Simulation summary

According to r2SCAN, ZrS [P4/nmm, tetragonal] ((001) biaxial strain, ε = +2%) (remark: doubtful) has a mean Fermi velocity ⟨v_F⟩ of 4.984 10⁵ m/s and a strain energy of 13.55 meV/atom.

According to r2SCAN, BaSrMgAs₂ [Cmc2₁, orthorhombic] has a static dielectric constant κ of 15.2.

According to HSE12s, RbFeSe2 [C2/c] (+0.8% biaxial strain in the (010) plane) has a calculated band gap of 2.37 eV.

According to r2SCAN, Ni2Ag2SnSb [P4mm] has a theoretical density of 9.335 g/cm³, a nearest-neighbor distance averaged over all atoms of 2.600 Å, an a-axis length of 3.846 Å, a c lattice constant of 6.900 Å and an average distance from the Ni site to its 9 nearest neighbors of 2.739 Å.

At the WC level, BaLaPt₂Bi₂ [P-3m1, trigonal] (remark: doubtful: it includes the strain energy of another functional's geometry) shows a ΔE_f of -0.86 eV/atom.

At the rigid-ion Morse (force field) level, 2H-CuAlO₂ ((10-10) biaxial strain, ε = +1.6%) (remark: without LO-TO splitting) shows a highest Γ-point phonon frequency of 908 1/cm. As measured, unstrained CuAlO2 (rhombohedral delafossite, R-3m) has a highest zone-centre phonon of 767.2 cm⁻¹ (Raman spectroscopy).

According to r2SCAN, Cs2ThAu2Te4 [C2/m] (remark: doubtful) has a static dielectric constant κ of 11.0.

At the PBEsol level, Li₆YLuSb₄ [C2/m, monoclinic] (remark: without LO-TO splitting) shows a highest Γ-point phonon frequency of 416 1/cm.

At the PET-OMAD-S (machine-learned potential) level, MgAgP [P4/nmm] shows a Voigt–Reuss–Hill shear modulus of 34.34 GPa, a Young's modulus (Voigt–Reuss–Hill average) of 90.88 GPa, a single-crystal elastic constant C11 of 142.3 GPa, a single-crystal elastic constant C12 of 39.80 GPa, a single-crystal elastic constant C13 of 68.36 GPa and a single-crystal elastic constant C33 of 137.2 GPa.

According to PBEsol, BeTe [F-43m, cubic] ((110) biaxial strain, ε = +1.2%) has a calculated band gap of 1.72 eV. Measurements on unstrained BeTe (F-43m) find a band gap of 2.8 eV (indirect).

According to PBEsol, NbMoN [P31m, trigonal] has a ΔE_f of -0.74 eV/atom.

According to PBEsol, ZrRhNiZn [F-43m, cubic] (remark: without LO-TO splitting) has a highest Γ-point phonon frequency of 213 1/cm.

According to PBEsol, Ba₂ScO₃F [P4/nmm, tetragonal] has a single-crystal elastic constant C13 of 61.28 GPa, a single-crystal elastic constant C33 of 135.9 GPa, a single-crystal elastic constant C44 of 33.37 GPa, a Voigt-Reuss-Hill Poisson ratio ν_VRH of 0.299, a v_L (polycrystal) of 5.173 km s⁻¹ and a transverse wave speed c_T in a polycrystalline solid of 2.770 km s⁻¹.

At the SevenNet-l3i5 (machine-learned potential) level, Zr2VTa [R-3m] (remark: not the ground state) shows an average volume per atom of 19.5 Å^3/atom.

At the r2SCAN level, chalcopyrite MgSiAs₂ [I-42d, tetragonal] ((100) biaxial strain, ε = -0.8%) shows a lowest ω_opt(Γ) (< 0 if imaginary) of 84.63 1/cm, an average lattice thermal conductivity at 300 K of 20.57 W/(m K), a lattice thermal conductivity perpendicular to the c axis at 300 K of 20.62 W/(m K), a c-axis κ_lat at 300 K of 20.46 W/(m K) and a mean κ_lat of the monoisotopic crystal at T = 300 K of 20.81 W/(m K).

At the r2SCAN level, LaCo2PtAl2 [Cccm] shows a ΔE_f of -0.55 eV/atom.

According to WC, CoPb₂ [I4/mcm, tetragonal] has a calculated band gap of 0.00 eV.

According to HISS, NaLaRuH₆ [F-43m, cubic] has a calculated band gap of 4.35 eV.

At the r2SCAN level, CsAg₂Cl₂I [P2₁/m, monoclinic] shows a calculated minimum vertical band gap of 2.688 eV.

According to HSE06, CaLaS₂ [P4/mmm, tetragonal] (remark: doubtful: it includes the strain energy of another functional's geometry) has a ΔE_f of -2.29 eV/atom.

At the LDA level, CuAlSTe [I2₁2₁2₁, orthorhombic] shows an electron effective mass of 0.19 m0.

At the r2SCAN level, HgBe₃S₂Se₂ [Pmm2, orthorhombic] (remark: doubtful) shows a direction-averaged hole mass m_h (harmonic mean) of 0.681 m0.

At the PBEsol level, Al4BP5 [R3m] shows a calculated minimum vertical band gap of 1.068 eV.

At the mBEEF level, ordered Mg₀.₄Hg₀.₆O [I4/mmm, tetragonal] shows a DOS near E_F (about ±0.2 eV) of 0.262 states/eV per atom.

According to PBEsol, Y₃PdAg₂ [P4/mmm, tetragonal] has a DOS near E_F (about ±0.2 eV) of 0.720 states/eV per atom.

According to SevenNet-l3i5 (machine-learned potential), Zr4Te3Se [I4mm] has a ΔE_f of -0.93 eV/atom.

At the PBEsol+D3(BJ) level, CaZnPH [R-3m, rhombohedral] shows an average volume per atom of 15.6 Å^3/atom.

At the LDA level, Ca₄In [I4/m, tetragonal] shows a single-crystal elastic constant C44 of 19.94 GPa, a Voigt-Reuss-Hill Poisson ratio ν_VRH of 0.324, a v_L (polycrystal) of 3.703 km s⁻¹, a transverse wave speed c_T in a polycrystalline solid of 1.892 km s⁻¹ and a Debye temperature from elastic constants of 194.7 K.

At the PET-OMAD-S (machine-learned potential) level, YRhPtAu [Pmmm, orthorhombic] shows an average volume per atom of 16.9 Å^3/atom.

At the PBEsol level, HfMoSi₂C₄ [P3m1, trigonal] shows an average volume per atom of 12.2 Å^3/atom.

According to PBEsol, Co₂NiGe₂ [R3m, rhombohedral] (remark: without LO-TO splitting) has a highest Γ-point phonon frequency of 280 1/cm.

At the HSE06 level, Li₃Y₂ScS₃Te₃ [P31m, trigonal] (remark: doubtful: it includes the strain energy of another functional's geometry) shows a formation energy referenced to the P3m1 phases of LiYSTe and LiScSTe of 4.804 meV/atom.